| Crystal | Symmetry | System | Theory | Remark | Result | observed |
|---|---|---|---|---|---|---|
| Cd₅OTe₄ | I4̄m2, No. 119 | uniaxial strain ∥ [001]: -3.6%, transverse dimensions constant | r2SCAN meta-GGA | - | nearest-neighbor distance averaged over all atoms 2.644 Å; shortest Cd nearest-neighbour distance 2.309 Å; first-shell Cd bond distance (max.) 2.789 Å | - |
| LiO | Cmce, No. 64 | - | DFT (PBEsol) | - | computed bandgap 2.93 eV | LiO (P63/mmc): optical gap 3.0 eV (powder, 295 K, UV/Vis diffuse reflectance) |
| InPd₄BiSb₂ | Cm, No. 8 | Cm ordering | DFT (PBEsol) | - | N(E) within ~0.4 eV of EF 0.462 states/eV per atom; relative energy E_rel (reference: Imm2 ordering) -8.427 meV atom⁻¹ | - |
| Li5HF4 | R-3m | - | vdW-DF | doubtful: it includes the strain energy of another functional's geometry | ΔHf -2.66 eV per atom | - |
| YOI | R-3m | - | DFT-LDA | - | harmonic average of the effective mass of holes over crystal directions 0.673 m0 | - |
| Gd₄PtHg₂Ga | Pmmm, No. 47 | uniaxially strained by -2.25% along [010] | HISS | - | computed bandgap 0.00 eV | - |
| Fe₃Te₄ | C2/m, No. 12 | - | DFT (PBEsol) | not the ground state | mean first-shell distance at the Te site 2.594 Å | - |
| ZnO | R3m, No. 160 | (101̄0)-plane biaxial strain: -3% | CHGNet 0.3.0 (machine-learned potential) | - | E_strain 10.07 meV atom⁻¹; average in-plane stress (tensile positive) -4.281 GPa | - |
| Ba₂OsBiO₆ | R3̄, No. 148 | - | HSE06 hybrid DFT | - | magnetic moment per atom 0.30 Bohr magnetons per atom | - |
| Nb₂Fe₃Ni | R3̄m, No. 166 | up-up-down magnetic order | r2SCAN meta-GGA | - | magnetic moment per atom 0.30 Bohr magnetons per atom | - |
| Mn₂Pt₃Pd₃ | P1, No. 1 | - | DFT (PBEsol) | - | magnetic moment per atom 0.00 Bohr magnetons per atom | - |
| C₁₃H₆F₄O₄Se | P2₁2₁2₁, No. 19 | - | DFT-LDA | doubtful | electron effective mass m* 4.04 m0 | - |
| VMo₃ | Fm3̄m, No. 225 | under an applied pressure of 5 GPa | DFT (PBEsol) | - | elastic modulus C44 96.61 GPa; VRH Poisson's ratio 0.316; aggregate compressional wave velocity VP 6.731 km s⁻¹; aggregate shear-wave velocity VS 3.489 km s⁻¹; Debye temperature (elastic) 477.6 K | - |
| Ca₂Pt₂Ga | Immm, No. 71 | - | PET-OMat-S (machine-learned potential) | - | atomic volume 21.7 A^3/atom | - |
| Cu₂AuSn₄ | R3̄m, No. 166 | under an applied pressure of 2.5 GPa | DFT (PBEsol) | - | atomic volume 20.3 A^3/atom | - |
| Fe₂Rh₅Pt | I4/mmm, No. 139 | under biaxial strain of +3% in the (001) plane, other dimensions fixed | PET-OMat-S (machine-learned potential) | - | E_strain 39.05 meV atom⁻¹; average in-plane stress (tensile positive) 13.91 GPa | - |